{"formula": "rhombohedral PbSnAlKO₆", "sg": "R3, rhombohedral", "xc": "MACE-MPA-0 (machine-learned potential)", "remark": "without LO-TO splitting", "highest zone-center phonon [cm-1]": 646}
{"formula": "TaAu2", "sg": "Immm", "xc": "EAM (force field)", "remark": "doubtful: it relaxed to a cell whose proportions differ from the given one's by over 8%; without LO-TO splitting", "highest zone-center phonon [cm-1]": 101}
{"formula": "tetragonal neptunium iron silicide NpFe₂Si₂", "sg": "I4/mmm, tetragonal", "case": "(001) plane strained biaxially by +4.5%", "xc": "MACE-MPA-0 (machine-learned potential)", "remark": "without LO-TO splitting", "highest zone-center phonon [cm-1]": 335}
{"formula": "monoclinic Rb₃K₃H₄F₂", "sg": "C2, monoclinic", "xc": "DFT-PBEsol", "remark": "without LO-TO splitting", "highest zone-center phonon [cm-1]": 737}
{"formula": "trigonal rubidium silver thallium selenide RbAg₂TlSe₂", "sg": "P3̄m1, trigonal", "xc": "DFT-r2SCAN", "remark": "without LO-TO splitting", "highest zone-center phonon [cm-1]": 148}
{"formula": "trigonal cesium silver cobalt chloride Cs₂AgCoCl₆", "sg": "P3̄m1, trigonal", "xc": "DFT-PBEsol", "remark": "without LO-TO splitting", "highest zone-center phonon [cm-1]": 324}
{"formula": "tetragonal lanthanum cobalt germanide LaCoGe", "sg": "I4₁md, tetragonal", "xc": "SevenNet-l3i5 (machine-learned potential)", "remark": "without LO-TO splitting", "highest zone-center phonon [cm-1]": 218}
{"formula": "tetragonal Ga₂NiCo₂RhFe₂", "sg": "P4̄m2, tetragonal", "xc": "DFT-PBEsol", "remark": "without LO-TO splitting", "highest zone-center phonon [cm-1]": 283}
{"formula": "rhombohedral lead tin magnesium selenide PbSnMg₂Se₄", "sg": "R3m, rhombohedral", "xc": "PET-OMat-S (machine-learned potential)", "remark": "without LO-TO splitting", "highest zone-center phonon [cm-1]": 282}
{"formula": "monoclinic C₁₄H₈S₆", "sg": "P2₁/c, monoclinic", "xc": "rVV10", "remark": "doubtful: the cell isn't fully relaxed; without LO-TO splitting", "highest zone-center phonon [cm-1]": 3182}
{"formula": "monoclinic C₂₈H₂₂O₂S₄", "sg": "P2₁/c, monoclinic", "case": "at 1 gigapascals", "xc": "rVV10", "remark": "without LO-TO splitting", "highest zone-center phonon [cm-1]": 3169}
{"formula": "tetragonal rhodium cobalt germanide Rh₂CoGe", "sg": "I4/mmm, tetragonal", "xc": "PET-OMat-S (machine-learned potential)", "remark": "without LO-TO splitting", "highest zone-center phonon [cm-1]": 225}
{"formula": "orthorhombic intermetallic ZrAgAl", "sg": "Imma, orthorhombic", "xc": "PET-MAD-S 1.6 (machine-learned potential)", "remark": "without LO-TO splitting", "highest zone-center phonon [cm-1]": 380}
{"formula": "trigonal vanadium cobalt nickel silicide V₂CoNi₂Si₄", "sg": "P3m1, trigonal", "xc": "PET-OMat-S (machine-learned potential)", "remark": "without LO-TO splitting", "highest zone-center phonon [cm-1]": 353}
{"formula": "monoclinic C₁₄H₁₀N₂", "sg": "P2₁/c, monoclinic", "xc": "r²SCAN+D3(BJ)", "remark": "without LO-TO splitting", "highest zone-center phonon [cm-1]": 3574}
{"formula": "hexagonal Fe₆CGe₂", "sg": "P6̄2m, hexagonal", "xc": "DFT-PBEsol", "remark": "without LO-TO splitting", "highest zone-center phonon [cm-1]": 508}
{"formula": "tetragonal hafnium silver silicide HfAgSi₂", "sg": "P4/nmm, tetragonal", "xc": "SevenNet-l3i5 (machine-learned potential)", "remark": "without LO-TO splitting", "highest zone-center phonon [cm-1]": 309}
{"formula": "orthorhombic CO₂", "sg": "Pnma, orthorhombic", "case": "at 1 gigapascals", "xc": "DFT (LDA)", "remark": "without LO-TO splitting", "highest zone-center phonon [cm-1]": 2443, "expt.": "CO2 (alpha-CO2 (cubic), Pa-3): highest zone-centre phonon 2344 cm⁻¹ (film, 65 K, infrared transmission spectroscopy)"}
{"formula": "B5NPSb3", "sg": "Cm", "xc": "SevenNet-l3i5 (machine-learned potential)", "remark": "without LO-TO splitting", "highest zone-center phonon [cm-1]": 1022}
{"formula": "orthorhombic titanium vanadium carbide TiV₂C₂", "sg": "Immm, orthorhombic", "xc": "PET-MAD-S 1.6 (machine-learned potential)", "remark": "without LO-TO splitting", "highest zone-center phonon [cm-1]": 645}
{"formula": "rhombohedral Sc₄SeTe₂", "sg": "R3̄m, rhombohedral", "xc": "SevenNet-0 (machine-learned potential)", "remark": "without LO-TO splitting", "highest zone-center phonon [cm-1]": 223}
{"formula": "tetragonal intermetallic YSc₂Au₃", "sg": "P4/mmm, tetragonal", "xc": "PET-OMAD-S (machine-learned potential)", "remark": "without LO-TO splitting", "highest zone-center phonon [cm-1]": 225}
{"formula": "tetragonal ZnLiBN₂", "sg": "I4̄m2, tetragonal", "xc": "AM05+U", "remark": "without LO-TO splitting", "highest zone-center phonon [cm-1]": 1713}
{"formula": "tetragonal intermetallic UMn₂Sn₂", "sg": "I4/mmm, tetragonal", "xc": "PET-OMat-S (machine-learned potential)", "remark": "not the ground state; doubtful: it relaxed to a cell whose proportions differ from the given one's by over 8%; without LO-TO splitting", "highest zone-center phonon [cm-1]": 217}